Computed values

Calculations on MoPAs [Cmc2₁, #36] (under biaxial strain of -1.5% in the (001) plane) with BEEF-vdW yield a volume per atom of 16 A^3/atom.
Calculations on ZnCu6Si [P-6m2] with DFT (PBEsol) yield an electron-phonon resistivity at 300 K of 6 μΩ cm.
Calculations on Sc₂ZnO₄ [R3m, #160] with DFT (PBEsol) yield a min. optical phonon freq. at Γ (imag. as negative) of 91.86 1/cm, a one-third of the trace of the high-frequency dielectric tensor of 4.550, a Tr(κL)/3 at 300 K of 6.721 W m-1 K-1, a phonon thermal conductivity perpendicular to the c-axis at 300 K of 7.451 W m-1 K-1, a κL,c(300 K) of 5.260 W m-1 K-1 and an average lattice thermal conductivity of the isotopically pure crystal at 300 K of 6.777 W m-1 K-1.
With DFT (r2SCAN), we obtain for In₃GaP₂Sb₂ [Cm, #8] (under 3 GPa pressure) a min. optical phonon freq. at Γ (imag. as negative) of 30.04 1/cm.
With rVV10, we obtain for C₃H₁₂GaN [R3m, #160] an enthalpy of formation of -0.1 eV per atom.
Calculations on CrHfWN₃ [P3m1, #156] with hybrid DFT (HSE06) yield an enthalpy of formation of -0.4 eV per atom.
Calculations on Mg4SnTe5 [Immm] with DFT (PBEsol) yield a min. optical phonon freq. at Γ (imag. as negative) of 48.52 1/cm.
Calculations on PrCo₂B₂ [I4/mmm, #139] with PBEsol+U yield a magnetic moment of 0.4 Bohr magnetons per atom. Experiment gives it a saturation moment per atom of 0.334 μB.
Calculations on Te₃SeO₈ [C2, #5] with MS-B86bl yield a volume per atom of 16 A^3/atom. In the lab, Te3SeO8 (P-1) shows a volume of 14.64 Å³/atom (diffraction).
With DFT (r2SCAN), we obtain for La₂ZnGe [Fm3̄m, #225] a DOS near EF (about ±0.2 eV) of 0.649 states/eV per atom, an average Fermi velocity of 3.881 10⁵ m/s, a direction-averaged Drude plasma frequency of 3.854 eV and a ρ0λ averaged over transport directions of 19.34 10⁻¹⁶ Ω m².
Calculations on In5NP4 [I-4] with PET-OMAD-S (machine-learned potential) yield a min. optical phonon freq. at Γ (imag. as negative) of 71.03 1/cm, a Tr(κL)/3 at 300 K of 31.33 W m-1 K-1, a phonon thermal conductivity perpendicular to the c-axis at 300 K of 31.98 W m-1 K-1, a κL,c(300 K) of 30.03 W m-1 K-1 and an average lattice thermal conductivity of the isotopically pure crystal at 300 K of 31.48 W m-1 K-1.
Calculations on Cu3Al2 [I4/mmm] with PET-OMAD-S (machine-learned potential) yield an enthalpy of formation of -0.2 eV per atom. In experiments on Cu3Al2 (phase not stated), the formation enthalpy is -26.2 kcal/mol, or -0.227 eV/atom (298 K).
Calculations on SrB₂Se₄ [Cccm, #66] with DFT (PBEsol) yield a calculated lowest direct bandgap of 1.601 eV.
Calculations on Ti₃S₃Se₂Te [R3, #146] with rVV10 yield a DOS near EF (about ±0.2 eV) of 0.353 states/eV per atom, a G_VRH of 21.76 GPa, an E_Hill of 54.27 GPa, an elastic tensor component C11 of 106.3 GPa, an elastic tensor component C12 of 25.77 GPa and an elastic tensor component C13 of 12.69 GPa.
With WC, we obtain for TaZrCrRu [P4mm, #99] a volume per atom of 16 A^3/atom.
With hybrid DFT (HSE06), we obtain for B6As [R-3m] a calculated bandgap energy of 3.4 eV. As measured, it has a band gap of 3.37 eV (294 K, photoluminescence).
With DFT (PBEsol), we obtain for K₂BaSrI₆ [R3, #146] a K0 of 13 GPa.
With r²SCAN+D4, we obtain for SbAsN₆ [R3, #146] (ε_[112̄0] = +1.5%, uniaxial) (remark: doubtful) a total (electronic + ionic) dielectric constant of 13.
Calculations on Fe₃Ge [Pm3̄n, #223] with MS-B86bl yield a magnetic moment of 1.9 Bohr magnetons per atom. Measurements on Fe3Ge (P63/mmc) find a net moment of 1.5 μB/atom (by magnetisation measurements).
With DFT-LDA, we obtain for In₃GaP₄ [Pmm2, #25] (same cell size and shape as In₃GaAs₄) a calculated bandgap energy of 0.0 eV. Experiment gives In0.75Ga0.25P (P63mc) a band gap of 1.6 eV (nanostructure, 10 K, photoluminescence assigned to band-to-band emission).
Calculations on Ag3Tl2BiO6 [C2/m] with AM05 yield a calculated lowest direct bandgap of 1.550 eV.
With DFT (r2SCAN), we obtain for In4AsPSb2 [I-4] (+1% uniaxial strain along [001]) (remark: without LO-TO splitting) a maximum zone-center phonon frequency (no LO-TO splitting) of 299 1/cm.
With r²SCAN+D3(BJ), we obtain for CdIn₂SnO₆ [R3, #146] a volume per atom of 13 A^3/atom.
With DFT (PBEsol), we obtain for Ga6PAs5 [P3m1] an electron effective mass of 0.06 m_e.
With DFT (PBEsol), we obtain for KHBr₂ [P6₃/mmc, #194] an enthalpy of formation of -1.1 eV per atom.
Calculations on In₃Al₂Sb₅ [I4̄m2, #119] with DFT (r2SCAN) yield a volume per atom of 33 A^3/atom.
With DFT (PBEsol), we obtain for MgCdSe₂ [P4̄m2, #115] (under biaxial strain of -0.75% in the (100) plane) (remark: without LO-TO splitting) a maximum zone-center phonon frequency (no LO-TO splitting) of 309 1/cm.
With DFT-LDA, we obtain for SrB₂C₂ [I4/mcm, #140] (same cell size and shape as CaB₂C₂) (remark: doubtful: the gap is so narrow that the bands may be crossed or inverted) a calculated bandgap energy of 0.1 eV.
With SevenNet-0 (machine-learned potential), we obtain for InGaAlVAs4 [Pm] a volume per atom of 25 A^3/atom.
With r²SCAN+rVV10, we obtain for Zr₄S₃SeTe₄ [P3m1, #156] (same cell size and shape as Sn₄S₃SeTe₄) a min. optical phonon freq. at Γ (imag. as negative) of 15.02 1/cm.
With rVV10, we obtain for CaCdAsCl [R3̄m, #166] a K0 of 41 GPa.
With r²SCAN+D4+SOC, we obtain for CsRbCd₂P₂ [P4mm, #99] (under biaxial strain of +0.8% in the (001) plane) an elastic strain energy of 0.740 meV/atom and a mean in-plane stress σ∥ (positive = tensile) of 0.505 GPa.